Computed values

Al3B3N5P (#156) | TPSS | directionally averaged hole effective mass (harmonic mean) 0.129 m_0
LiNbO3-type magnesium metasilicate | PBEsol | V/N 8.5 A^3/atom; vs measured: MgSiO3 (Pbca): volume = 10.39 Å³/atom (diffraction)
gamma-tungstia, under uniaxial strain of +1% in the [010] direction | PET-MAD-S 1.6 (machine-learned potential) (remark: doubtful) | V/N 13.7 A^3/atom; vs measured: unstrained WO3 (P21/c): volume = 13.22 Å³/atom (diffraction)
AlBN2 (#156) | PBE | V/N 8.4 A^3/atom
MgZn2O3 (P3m1), at 16 GPa | PBEsol (remark: without LO-TO splitting) | highest-frequency Γ mode without LO–TO splitting 657 cm-1
tetragonal germanium(IV) oxide | PBEsol | calculated E_g 1.02 eV; vs measured: band gap = 4.68 eV (rutile)
hexagonal diamond elemental silicon (#194) | PBE | polycrystalline P-wave velocity 8.661 km s⁻¹ | aggregate shear-wave velocity V_S 5.208 km s⁻¹ | elastic Debye temperature θ_D 627.3 K; vs measured: Si (Fd-3m): longitudinal speed of sound = 8430 m/s, transverse speed of sound = 5.35 km/s (298 K, isotropic average from elastic moduli), Debye temperature = 625 K (approximate value)
tin difluoride (#92), P212121 before optimization | PBE | total energy with respect to the P41212 structure -0.01 meV/atom
Pd2AuIn2 (P3m1) | PET-OMat-S (machine-learned potential) | V/N 20.0 A^3/atom
In2GaAl2P5 (R3m), +3.6% uniaxial strain along [1-100] | PBEsol (remark: without LO-TO splitting) | highest-frequency Γ mode without LO–TO splitting 446 cm-1
VMoH (#8) | PET-OMat-S (machine-learned potential) (remark: without LO-TO splitting) | highest-frequency Γ mode without LO–TO splitting 1439 cm-1
GeC3 (#115) | PBE | elastic Debye temperature θ_D 1050 K
MgPbSn2O6 (#146) | MACE-MPA-0 (machine-learned potential) | V/N 13.4 A^3/atom
ZrSeTe, sheet | HSE03 | calculated E_g 0.00 eV
CoSiC (#216) | PBEsol | DOS near E_F (about ±0.2 eV) 0.430 states/eV per atom | average v_F 5.194 10⁵ m/s
BaB2ZrO6 (#148), -1% (0001) biaxial strain | PET-MAD-S 1.6 (machine-learned potential) | V/N 13.1 A^3/atom; vs measured: unstrained BaB2ZrO6 (R3c): volume = 13.07 Å³/atom (diffraction)
copper(I) gallium oxide (#65), initial space group Cmmm, variant 1 | PBE+U (remark: doubtful) | DOS near E_F (about ±0.2 eV) 0.119 states/eV per atom
ordered W0.5Mo0.5Se3 (#51) | PET-OMAD-S (machine-learned potential) (remark: doubtful: it relaxed to a cell whose proportions differ from the given one's by over 8%; without LO-TO splitting) | highest-frequency Γ mode without LO–TO splitting 356 cm-1
wurtzite InAs (P63mc), at 3 GPa | PBE | unit-cell parameter a 4.280 Å | c-axis lattice parameter 7.041 Å | density ρ 5.641 g/cm^3 | average nearest-neighbor distance 2.626 Å; vs measured: InAs (cubic, F-43m) at ambient pressure: density = 5.667 g/cm³ (300 K); InAs (wurtzite, P63mc) at ambient pressure: a = 4.274 Å
Sn4S2TeSe (Pm), at 3 GPa | HSE06 | calculated E_g 0.47 eV
TiTaRu2 (Fm-3m), at 3 GPa | r2SCAN | average v_F 3.636 10⁵ m/s
Pd2In3 (#164) | PBEsol (remark: doubtful: the average over energy may be far from the value at the Fermi level itself, and can even change the other way) | DOS near E_F (about ±0.2 eV) 0.287 states/eV per atom
CuAu-ordered Ga0.5Al0.5N, -1% (001) biaxial strain | RPBE | strain energy 1.823 meV/atom | mean in-plane stress σ_∥ (positive = tensile) -2.645 GPa
Ba2TiNbO6 (#123) | PBE | unit-cell parameter a 4.085 Å | c-axis lattice parameter 8.166 Å | density ρ 6.231 g/cm^3 | average nearest-neighbor distance 2.198 Å | shortest Ti–X distance (X in the first shell) 2.043 Å | longest Ti–neighbour distance in the first coordination sphere 2.049 Å
In5AlP6 (#8) | SevenNet-0 (machine-learned potential) | V/N 25.4 A^3/atom
GeSi2N4 (#6), +1.5% (001) biaxial strain | PBEsol | unit-cell parameter a 7.874 Å | lattice parameter b 3.011 Å | c-axis lattice parameter 7.723 Å | density ρ 3.887 g/cm^3 | average nearest-neighbor distance 1.762 Å | shortest Ge–X distance (X in the first shell) 1.809 Å
Li4PtPdF12 (#166) | PBE | V/N 14.3 A^3/atom
AlB2-type hafnium diboride, under an applied pressure of 8 GPa | PBEsol (remark: without LO-TO splitting) | highest-frequency Γ mode without LO–TO splitting 854 cm-1
CoAg2Cu (R3m) | EAM (force field) | bulk modulus B_0 126 GPa
VNbSe4 (P-6m2), +1.6% biaxial strain in the (0001) plane, other dimensions held | LDA | net spin moment 0.14 Bohr magnetons per atom
H3TeCCl3 (P21/c), +2% uniaxial strain along [010], other dimensions held | HSE06@PBE | calculated E_g 3.98 eV
Eu2Ni3Ge2 (#51) | PBE+U | highest spin moment of any atom 6.750 μ_B